DFT results

* monoclinic La₇Co₄C₉ (C2/m): DFT (PBE) formation enthalpy -0.18 eV per atom
* monoclinic ordered Si₀.₅Ge₀.₅ (P2₁/m): DFT (r2SCAN) (remark: without LO-TO splitting) maximum zone-center phonon frequency (no LO-TO splitting) 493 cm^-1; vs experimental value: Si0.5Ge0.5 (diamond-type random alloy, Fd-3m): highest zone-centre phonon 490 cm⁻¹ (film, 300 K, Raman scattering)
* TiSSe, atomically thin sheet: DFT (PBE) mean nearest-neighbour distance 2.470 Å, geometric thickness (center to center of the outermost atoms) 2.967 Å, unit-cell parameter a 3.476 Å, mean Ti-site bond distance (CN = 6) 2.498 Å
* rhombohedral ordered Sc₀.₂Ga₀.₄Al₀.₄N (R3m): DFT (LDA) (remark: doubtful) electron band mass 0.25 m_0
* LaYRh6Al4 (P6/mmm): DFT (PBE) average volume per atom 17.4 A^3/atom
* rhombohedral ordered Na₀.₅Li₀.₅NbO₃ (R3), -2.4% (0001) biaxial strain: DFT (PBEsol) average volume per atom 11.0 A^3/atom
* rhombohedral LuAl₃O₆ (R3), +1.5% (112̄0) biaxial strain: DFT (PBE) energy relative to the unstrained structure 4.211 meV per atom, mean biaxial stress (tension positive) 4.667 GPa
* rhombohedral LiFeHf₂O₆ (R3): PET-OMat-S (machine-learned potential) B0 135 GPa